## tetragonal LLF
rev-vdW-DF2 results
single-crystal elastic constant C33: 169 GPa
single-crystal elastic constant C44: 40.0 GPa
single-crystal elastic constant C66: 22.8 GPa

## forsterite (magnesium orthosilicate) (Pnma, No. 62)
vdW-DF2 results
single-crystal elastic constant C33: 298 GPa
single-crystal elastic constant C44: 72.4 GPa
single-crystal elastic constant C66: 55.0 GPa

## KPb2Cl5 (P21/c)
RPBE results
single-crystal elastic constant C33: 19.9 GPa
single-crystal elastic constant C44: 4.3 GPa
single-crystal elastic constant C66: 4.5 GPa

## AlB2-type scandium diboride
optB88-vdW results
single-crystal elastic constant C33: 375 GPa
single-crystal elastic constant C44: 181 GPa
single-crystal elastic constant C66: 220 GPa

## CuCrO$_{2}$ (cuprous chromite) (R$\bar{3}$m, No. 166)
r2SCAN0 results
single-crystal elastic constant C33: 520 GPa
single-crystal elastic constant C44: 27.6 GPa
single-crystal elastic constant C66: 94.0 GPa
experiment: C33 = 470 GPa (experimental value quoted from Aktas et al.)

## rock-salt europium(II) sulfide (Fm$\bar{3}$m, No. 225)
rVV10 results
single-crystal elastic constant C33: 150 GPa
single-crystal elastic constant C44: 28.3 GPa
single-crystal elastic constant C66: 28.3 GPa
experiment: C44 = 27 GPa (ultrasonic velocity)

## Cs2AgBiBr6 (Fm-3m)
AM05 results
single-crystal elastic constant C33: 34.9 GPa
single-crystal elastic constant C44: 7.1 GPa
single-crystal elastic constant C66: 7.1 GPa
experiment: C44 = 10.1 GPa (single crystal, 293 K, Brillouin light scattering)

## scheelite-type gadolinium lithium fluoride
HSEsol results
single-crystal elastic constant C33: 165 GPa
single-crystal elastic constant C44: 39.9 GPa
single-crystal elastic constant C66: 26.2 GPa

## ErPdBi (F-43m)
r2SCANh results
single-crystal elastic constant C33: 147 GPa
single-crystal elastic constant C44: 48.2 GPa
single-crystal elastic constant C66: 48.2 GPa

## geikielite (magnesium metatitanate)
r2SCAN+D3 results
single-crystal elastic constant C33: 288 GPa
single-crystal elastic constant C44: 89.4 GPa
single-crystal elastic constant C66: 101 GPa

## rock-salt cesium fluoride
DFT-r2SCAN results
single-crystal elastic constant C33: 51.1 GPa
single-crystal elastic constant C44: 7.2 GPa
single-crystal elastic constant C66: 7.2 GPa
experiment: C44 = 7.03 GPa (NaCl structure)

## B1 lithium fluoride
r2SCANh results
single-crystal elastic constant C33: 142 GPa
single-crystal elastic constant C44: 68.7 GPa
single-crystal elastic constant C66: 68.7 GPa
experiment: C44 = 63.33 GPa (300 K)

## cubic STO (Pm$\bar{3}$m, No. 221)
revPBE results
single-crystal elastic constant C33: 292 GPa
single-crystal elastic constant C44: 107 GPa
single-crystal elastic constant C66: 107 GPa
experiment: C44 = 125 GPa (cubic perovskite, resonant ultrasound spectroscopy)

## Cs2CuCl4 (Pnma)
rev-vdW-DF2 results
single-crystal elastic constant C33: 26.5 GPa
single-crystal elastic constant C44: 1.7 GPa
single-crystal elastic constant C66: 3.9 GPa

## chalcopyrite-type ZGP
optB86b-vdW results
single-crystal elastic constant C33: 122 GPa
single-crystal elastic constant C44: 63.9 GPa
single-crystal elastic constant C66: 63.1 GPa

## β-Ga2O3 (C2/m)
DFT-PBEsol results
single-crystal elastic constant C33: 328 GPa
single-crystal elastic constant C44: 51.4 GPa
single-crystal elastic constant C66: 91.5 GPa

## rock-salt YSb (Fm-3m)
BEEF-vdW results
single-crystal elastic constant C33: 142 GPa
single-crystal elastic constant C44: 23.7 GPa
single-crystal elastic constant C66: 23.7 GPa

## colquiriite lithium calcium aluminum fluoride
PBE0 results
single-crystal elastic constant C33: 110 GPa
single-crystal elastic constant C44: 50.2 GPa
single-crystal elastic constant C66: 38.3 GPa

## rock-salt titanium monocarbide (Fm$\bar{3}$m, No. 225)
optB86b-vdW results
single-crystal elastic constant C33: 542 GPa
single-crystal elastic constant C44: 171 GPa
single-crystal elastic constant C66: 171 GPa
experiment: C44 = 178 GPa (halite, single crystal)

## niobium tin carbide MAX phase
vdW-DF-cx results
single-crystal elastic constant C33: 274 GPa
single-crystal elastic constant C44: 110 GPa
single-crystal elastic constant C66: 82.9 GPa

## Mg$_{2}$Pb (magnesium plumbide) (Fm$\bar{3}$m, No. 225)
r2SCAN0 results
single-crystal elastic constant C33: 87.6 GPa
single-crystal elastic constant C44: 40.0 GPa
single-crystal elastic constant C66: 40.0 GPa
experiment: C44 = 30.9 GPa

## L12 Rh$_{3}$Nb
rVV10 results
single-crystal elastic constant C33: 380 GPa
single-crystal elastic constant C44: 174 GPa
single-crystal elastic constant C66: 174 GPa

## Nb$_{2}$CAs MAX phase (P6$_{3}$/mmc, No. 194)
HSEsol results
single-crystal elastic constant C33: 415 GPa
single-crystal elastic constant C44: 199 GPa
single-crystal elastic constant C66: 135 GPa

## hcp holmium
r2SCAN0 results
remark: perhaps far from converged in the k-mesh
single-crystal elastic constant C33: 113 GPa
single-crystal elastic constant C44: 35.4 GPa
single-crystal elastic constant C66: 34.1 GPa
experiment: C33 = 81.1 GPa (hcp, 300 K), C44 = 25.9 GPa (hexagonal, single crystal, 298 K)